First-principles data

Formula & Space group & Method & Volume per atom [Å^3/atom] & experimental value \\
\hline
LuPt2B & P6222 & DFT-PBE & 16.1 & - \\
GdFe6Sn6 & P6/mmm & DFT-r2SCAN & 17.7 & - \\
Li2CuAs & P63/mmc & r2SCAN+rVV10 & 14.6 & - \\
Ca1 K2 S5 Sc2 & R3m & r2SCAN+rVV10 & 23.0 & - \\
Co4 Ga2 W1 Zr1 & R-3m & DFT-r2SCAN & 13.2 & - \\
Bi1 K2 Sn1 & Pbcm & r2SCAN+rVV10 & 36.4 & - \\
Fe3O2Br5 & Cm & r2SCAN+U+rVV10 & 27.7 & - \\
Li2 Mn1 N1 O3 P1 & Pmn21 & r2SCAN+rVV10 & 10.3 & - \\
K4 O4 Sn1 & P-1 & DFT-PBE & 21.0 & volume 19.83 Å³/atom (diffraction) \\
As1 Eu1 Li1 & Pnma & r2SCAN+rVV10 & 21.5 & - \\
Zr2Pt & I4/mcm & DFT-r2SCAN & 20.3 & - \\
Dy1 Lu1 S3 & R32 & DFT-r2SCAN & 24.6 & - \\
Al1 K1 O4 Ti1 & I-4 & DFT-r2SCAN & 17.4 & - \\
Cu1 Ga1 U1 & P63mc & DFT-r2SCAN & 19.2 & - \\
α-MoCl3 & - & r2SCAN+rVV10 & 22.7 & volume 22.22 Å³/atom (diffraction) \\
CsLiCl2 & P4/nmm & DFT-PBE & 29.5 & - \\
Au1 Sb1 Yb1 & P63mc & DFT-r2SCAN & 24.1 & volume 22.87 Å³/atom (diffraction) \\
LuCu3ZnS4 & Cc & DFT-r2SCAN & 17.9 & - \\
Br1 Cl1 Pd1 & P-1 & r2SCAN+rVV10 & 24.9 & - \\
Co1 F6 Mn1 & P-1 & r2SCAN+U & 11.8 & - \\
Be7 N8 P2 & F-43m & DFT-PBE & 7.4 & - \\
Al1 P1 V6 & F4132 & DFT-PBE & 13.1 & - \\
Os1 Sn1 Ta1 & F-43m & DFT-PBE & 20.4 & - \\
Cs2 Te1 & Fm-3m & r2SCAN+rVV10 & 58.0 & - \\